| compound | space group | case | theory | remark | result | experiment |
|---|---|---|---|---|---|---|
| YLuSi₂O₇ | No. 12 | biaxial ε∥ = -0.5%, (100) plane | PBEsol | - | hole mass (harmonic mean over directions) 2.764 m_e; energy relative to the unstrained cell 0.513 meV/atom; mean in-plane stress, positive in tension -1.129 GPa | - |
| ordered K₀.₅Li₀.₅AuS | No. 38 | - | PBE | - | hole mass (harmonic mean over directions) 1.046 m_e | - |
| 6H-SiC | P63mc | -1% biaxial strain in the (0001) plane | PBEsol | - | hole mass (harmonic mean over directions) 0.726 m_e; energy relative to the unstrained cell 3.993 meV/atom; mean in-plane stress, positive in tension -6.215 GPa | unstrained SiC (6H, P63mc): hole mass = 1 m_e |
| HgSO4 | F-43m | - | AM05 | - | hole mass (harmonic mean over directions) 6.491 m_e | - |
| Ba2ScNbO6 | Amm2 | - | PBEsol | doubtful | hole mass (harmonic mean over directions) 1.630 m_e | - |
| ordered Sn₀.₂₅Ge₀.₅Si₀.₂₅O₂ | No. 35 | biaxial ε∥ = -1%, (001) plane | vdW-DF-cx | - | hole mass (harmonic mean over directions) 1.396 m_e | - |
| BeBrCl | No. 46 | +2% axial strain in the [001] direction | PBE+D3(BJ) | doubtful | hole mass (harmonic mean over directions) 3.211 m_e | - |
| ZrPtS4 | P2/m | -3% uniaxial strain along [010] | PBEsol | doubtful | hole mass (harmonic mean over directions) 0.545 m_e | - |
| wurtzite indium phosphide | - | - | PBEsol | - | hole mass (harmonic mean over directions) 0.106 m_e | InP (P63mc): hole mass = 0.81 m_e (nanostructure, along c, magneto-photoluminescence up to 29 T) |
| Ca₃F₂Br₄ | No. 139 | - | LDA | - | hole mass (harmonic mean over directions) 1.662 m_e | - |
| InAlO₃ | No. 161 | biaxial ε∥ = -0.5%, (112̄0) plane | BLYP+D3 | - | hole mass (harmonic mean over directions) 2.885 m_e | - |
| In2ScAlN4 | Cm | +2% uniaxial strain along [100] | AM05 | - | hole mass (harmonic mean over directions) 1.725 m_e; energy relative to the unstrained cell 2.707 meV/atom; uniaxial stress, positive in tension 3.283 GPa | - |
| Li2TaNbO6 | R-3 | - | PBE+U | doubtful | hole mass (harmonic mean over directions) 1.701 m_e | - |
| ordered K₁.₅Na₁.₅Cu₃As₂ | No. 8 | -2.25% equibiaxial strain in (001), other strain components zero | PBEsol | - | hole mass (harmonic mean over directions) 0.423 m_e; energy relative to the unstrained cell 5.324 meV/atom; mean in-plane stress, positive in tension -1.754 GPa | - |
| ordered Sn₀.₂Si₀.₈C | No. 119 | biaxial ε∥ = +1.5%, (100) plane | PBEsol | doubtful | hole mass (harmonic mean over directions) 0.517 m_e | - |
| YIn₅N₆ | No. 12 | in the YSc₅N₆ lattice | rev-vdW-DF2 | doubtful | hole mass (harmonic mean over directions) 0.511 m_e | - |
| ordered W₀.₅Mo₀.₅S₁.₅Se₀.₅ | No. 156 | biaxial ε∥ = +1.2%, (0001) plane | GFN1-xTB (tight binding) | doubtful: it relaxed to a cell whose proportions differ from the given one's by over 8% | hole mass (harmonic mean over directions) 0.619 m_e; energy relative to the unstrained cell 3.177 meV/atom; mean in-plane stress, positive in tension 2.346 GPa | - |
| Sc₃TaO₇ | No. 20 | biaxial ε∥ = +1%, (001) plane | PBE | doubtful | hole mass (harmonic mean over directions) 1.661 m_e | - |
| ordered HfPtSe₁.₅S₂.₅ | - | sheet | PBE | - | hole mass (harmonic mean over directions) 0.271 m_e | - |
| cubic strontium zirconate | No. 221 | - | LDA | doubtful | hole mass (harmonic mean over directions) 1.253 m_e | - |
| Sr2HfTiO6 | P4/mmm | +3% uniaxial strain along [100] | PBEsol | - | hole mass (harmonic mean over directions) 1.262 m_e; energy relative to the unstrained cell 8.882 meV/atom; uniaxial stress, positive in tension 7.585 GPa | - |
| hexagonal cadmium selenide | - | at p = 6 GPa | PBE | - | hole mass (harmonic mean over directions) 0.220 m_e | CdSe (P63mc) at ambient pressure: hole mass = 0.6 m_e (density-of-states) |
| Zr2N2O | I4/mmm | - | r2SCAN | doubtful | hole mass (harmonic mean over directions) 0.671 m_e | - |
| YSc₂In₃N₆ | No. 156 | biaxial ε∥ = -1%, (0001) plane | PBEsol | - | hole mass (harmonic mean over directions) 0.428 m_e; energy relative to the unstrained cell 3.389 meV/atom; mean in-plane stress, positive in tension -4.268 GPa | - |
| HfSiC₂ | No. 156 | - | PBE | doubtful | hole mass (harmonic mean over directions) 1.331 m_e | - |
| ordered Ba₀.₅Ca₀.₅TiO₃ | No. 99 | biaxial ε∥ = +1.5%, (001) plane | PBE | doubtful | hole mass (harmonic mean over directions) 1.571 m_e | - |
| ordered Cd₀.₂₅Zn₀.₇₅O | No. 6 | biaxial ε∥ = -1.5%, (001) plane | r2SCAN | - | hole mass (harmonic mean over directions) 0.425 m_e | - |
| Bi2InSbTe6 | - | sheet | PBE+D4 | doubtful | hole mass (harmonic mean over directions) 0.304 m_e | - |
| Lu₂Ge₂O₅ | No. 164 | at p = 6 GPa | PBE | doubtful | hole mass (harmonic mean over directions) 1.509 m_e | - |
| LiBiTi₂O₆ | No. 146 | - | r2SCAN | - | hole mass (harmonic mean over directions) 2.145 m_e | - |
| MgCd₂P₂ | No. 164 | at p = 6 GPa | PBEsol | - | hole mass (harmonic mean over directions) 0.360 m_e | - |
| YScTaNbO₈ | No. 3 | -1.2% axial strain in the [001] direction | PBEsol | - | hole mass (harmonic mean over directions) 1.859 m_e; energy relative to the unstrained cell 1.220 meV/atom; uniaxial stress, positive in tension -2.566 GPa | - |